Simulation summary

FeCoNi2B2 in Fmm2, orthorhombic was studied in PBE, where its density of states within about 0.2 eV of the Fermi energy equals 0.894 states/eV per atom, its spin polarization near the Fermi level equals -38.50 % and its maximum local spin moment equals 2.092 μ_B. Within SevenNet-l3i5 (machine-learned potential), KGaSiO4 in P6_3, hexagonal (remark: without LO-TO splitting) is found to have a top zone-centre optical mode of 1047 cm-1. CdZn3O4 in Cm (+1% uniaxial strain along [100]) was studied in RPBE, where its electron effective mass equals 0.10 m_0. A two-dimensional crystal of SbGaSe2Te was studied in r2SCAN+D3(BJ), where its density of states within about 0.2 eV of the Fermi energy equals 0.282 states/eV per atom. SnPbSi2O8 in Imm2, orthorhombic (at 5 GPa) was studied in PBEsol, where its cell volume per atom equals 10.2 Å³/atom. WMoO6 in P4/nmm was studied in PBE, where its lowest optical phonon frequency at Γ (imaginary shown as negative) equals -798.3 cm-1. When unstrained NiSi2 (Fm-3m) is measured, the volume is 13.17 Å³/atom (diffraction). NiSi2 in Fm-3m (+1.5% biaxial strain in the (111) plane) was studied in GFN1-xTB (tight binding), where its cell volume per atom equals 15.1 Å³/atom. KNaH2Se2 in Pm (on the lattice of KNaH2S2) was studied in revPBE, where its calculated smallest direct gap equals 2.650 eV. Within SCAN, BaTi2HfO6 in P4/mmm, tetragonal is found to have a density of states within about 0.2 eV of the Fermi energy of 0.483 states/eV per atom. Within LDA, hcp Li in P63/mmc is found to have a lowest optical phonon frequency at Γ (imaginary shown as negative) of 138.1 cm-1. SrCa2F6 in P-3m1 was studied in PBE, where its calculated energy band gap equals 7.17 eV. Mg3ZnO4 in P4/mmm, tetragonal (-4.5% uniaxial strain along [001], other dimensions held) was studied in PBE, where its calculated energy band gap equals 3.35 eV. CaCdIn10 in P6/mmm, hexagonal was studied in PBE, where its cell volume per atom equals 30.0 Å³/atom. Within PBE, rhombohedral indium sesquioxide (+1.2% biaxial strain in the (0001) plane) is found to have a harmonic average of the effective mass of holes over crystal directions of 2.899 m_0, a strain energy of 3.227 meV/atom and a half-trace of the in-plane stress tensor (compression negative) of 3.403 GPa. Within PBEsol, rhombohedral elemental antimony in R-3m, rhombohedral (+2.25% biaxial strain in the (0001) plane, other dimensions held) is found to have a strain energy of 11.43 meV/atom and a half-trace of the in-plane stress tensor (compression negative) of 2.651 GPa. Within GFN1-xTB (tight binding), WMoS4 in Pm, monoclinic (+2.25% biaxial strain in the (001) plane) (remark: doubtful) is found to have an electron effective mass of 0.69 m_0. Within PBEsol, CoPtAl2 in P2/m, monoclinic is found to have a density of states within about 0.4 eV of the Fermi energy of 0.429 states/eV per atom. matlockite-type BaFI in P4/nmm was studied in HSE06@PBE, where its calculated smallest direct gap equals 5.004 eV. Within PBEsol, Ga5AlP6 in Cm, monoclinic (+4.5% biaxial strain in the (001) plane) is found to have a calculated smallest direct gap of 0.882 eV. When unstrained CoFe (CuZn type, Pm-3m) is measured, the saturation moment per atom is 2.35 μB (0 K, ordered state). CoFe in P-6m2, hexagonal (-1.5% biaxial strain in the (0001) plane) was studied in WC, where its magnetic moment per atom equals 1.90 μ_B/atom. Within LDA, Ga2AlInAsBi3 in Cm, monoclinic (remark: doubtful) is found to have a density of states within about 0.2 eV of the Fermi energy of 0.070 states/eV per atom. Within PBEsol, Ge6TeSe5 in Cm, monoclinic (+2.4% uniaxial strain along [001]) is found to have a maximum distance from Te to its first-shell neighbors of 2.991 Å and a mean ε_trans of -1.207 %. Within MACE-MPA-0 (machine-learned potential), ScInAl2O6 in R3 (remark: without LO-TO splitting) is found to have a top zone-centre optical mode of 669 cm-1. Within PBE, Au2In in P6_3/mmc, hexagonal is found to have a crystal density of 14.29 g/cm³, a mean NN distance of 2.834 Å, an a-axis length of 4.859 Å, a unit-cell parameter c of 5.782 Å and an average distance from the Au site to its first coordination shell of 3.071 Å. Co6Mn in P-3m1, trigonal was studied in PBEsol, where its ΔH_f equals 0.01 eV per atom. When KHgAs (P63/mmc) is measured, the volume is 29.24 Å³/atom (diffraction). KHgAs in P6_3/mmc, hexagonal was studied in PBEsol, where its cell volume per atom equals 29.5 Å³/atom. Within HSE06, Cu2CdSnO4 in P-3m1, trigonal (+0.75% biaxial strain in the (0001) plane) is found to have a calculated energy band gap of 0.00 eV. M'-yttrium orthotantalate was studied in MACE-MPA-0+D3(BJ) (machine-learned potential), where its relative energy E_rel (reference: P-4m2 structure) equals -212.5 meV/atom. Within PBE, Ag2Cu3NiSn2 in Pm, monoclinic is found to have a density of states within about 0.2 eV of the Fermi energy of 0.339 states/eV per atom. Au2CuInSn4 in P2/m, monoclinic was studied in PBEsol, where its cell volume per atom equals 22.9 Å³/atom. Within HSE06, a two-dimensional crystal of TiS2 (titanium disulphide) (on the lattice of ZrS2) is found to have an electron affinity (EA) of 5.40 eV. Within PET-OMat-S (machine-learned potential), Ag5Ge2 in R-3m (-1% biaxial strain in the (10-10) plane) is found to have a strain energy of 0.380 meV/atom and a half-trace of the in-plane stress tensor (compression negative) of -0.278 GPa.